Formula, Symmetry, System, Functional, Result, experiment
SnGeSeTe, P4mm, -, PBEsol, length of lattice vector a 4.187 Å; cell length c 6.151 Å; crystal density 6.128 g/cm^3; nearest-neighbor distance averaged over all atoms 2.771 Å; avg. NN distance (Se) 2.567 Å, -
TiSiN2O, Cc, -, WC, formation energy -1.9 eV/atom, -
Sn2Pb2S2SeTe, Pm, "m/n superlattice, m = 4, n = 4", PBEsol, crystal density 6.864 g/cm^3; nearest-neighbor distance averaged over all atoms 2.794 Å; length of lattice vector a 4.336 Å; b 4.212 Å; cell length c 24.48 Å; β (conventional cell) 93.45 °, -
cubic perovskite LaScO3, Pm-3m, -, r2SCAN, V/N 13 Å³/atom, LaScO3 (Pnma): volume 13.31 Å³/atom (diffraction)
SnPbSi2CGe3, Pmm2, "m/n superlattice, m = 1, n = 1", MACE-MPA-0 (machine-learned potential), compression modulus 46 GPa, -
Cd4Zn2Se3S3, Pm, "m/n superlattice, m = 1, n = 1", revPBE+D3(BJ), harmonic mean of the directional hole effective masses 0.279 m₀, -
gamma-TiAl, P4/mmm, 1 + 1 superlattice, PBE, density of states N(E) averaged over approximately EF ± 0.4 eV 0.871 states/eV per atom; isotropically averaged Drude plasma energy 4.909 eV; ab-plane unscreened plasma frequency 5.079 eV; intraband plasma energy for polarisation parallel to the c axis 4.552 eV; ⟨ρλ⟩ (orientational average) 8.727 10⁻¹⁶ Ω m²; ρλ figure of merit for basal-plane transport 8.125 10⁻¹⁶ Ω m², -
Pt3PdSi2Ge2, P1, "m/n superlattice, m = 2, n = 2", PBEsol, formation energy -0.6 eV/atom, -
molybdenum(IV) telluride, -, "freestanding sheet, bilayer, 180° twist, Te on top of Te", GLLB-SC, calculated Eg 1.6 eV, -
Ba2TaSnO6, P4/mmm, -, r2SCAN, density of states N(E) averaged over approximately EF ± 0.4 eV 0.152 states/eV per atom, -
FeZnSb2, P-3m1, -, r2SCAN, density of states N(E) averaged over approximately EF ± 0.4 eV 0.576 states/eV per atom; degree of spin polarisation around EF -60.18 %; largest local magnetic moment (spin contribution) 1.714 μB, -
Hf5Ti5Nb2, Pm, 1 + 1 superlattice, PBEsol, density of states N(E) averaged over approximately EF ± 0.4 eV 1.385 states/eV per atom, -